ordered Si0.5Ge0.5 (space group P-6m2) / GLLB-SC / calculated energy band gap 0.64 eV [expt.: Si0.5Ge0.5 (alloy, amorphous): optical gap 1.43 eV (film, hydrogenated a-Si,Ge:H, about 50 at.% Ge, magnetron sputtered, Tauc plot)]
Sc2F3Cl3 (space group P-6m2) / r2SCAN+rVV10 / calculated energy band gap 2.45 eV
NaBiSe2 (space group R-3m) / HSE06@PBE / calculated energy band gap 1.69 eV
beta-quartz GeO2, external pressure of 9 GPa / HSE06@PBE / calculated energy band gap 5.26 eV [expt.: GeO2 (rutile, P42/mnm) at ambient pressure: band gap 4.68 eV]
SnZnO2 (space group P4/nmm) / rev-vdW-DF2 / calculated energy band gap 0.00 eV
SnZrSr2O6 (space group C2/m), (001) plane strained biaxially by -0.75% / HSE06@PBE / calculated energy band gap 5.66 eV
elpasolite AlNaK2F6, (110) plane strained biaxially by +2% / HSE06@PBE / calculated energy band gap 9.20 eV
WMoP2Cl2 (space group P-6m2), using the MoWP2Br2 cell parameters / rVV10 / calculated energy band gap 0.00 eV
NbNaO3 (space group R3m) / GW (G0W0 from LDA) / calculated energy band gap 3.82 eV [expt.: NbNaO3 (Pbcm): band gap 3.4 eV (approximate typical value)]
ZnCd2Se3 (space group I-4m2) / DFT-LDA / calculated energy band gap 0.41 eV [expt.: ZnCd2Se3 (alloy, P63mc): band gap 1.99 eV (295 K, photoluminescence)]
Al2GeSiO7 (space group Cm), +1% equibiaxial strain in (001), other strain components zero / r²SCAN / calculated energy band gap 4.05 eV
Y2LuLaO6 (space group P3m1), (0001) plane strained biaxially by -2.25% / rev-vdW-DF2 / calculated energy band gap 3.83 eV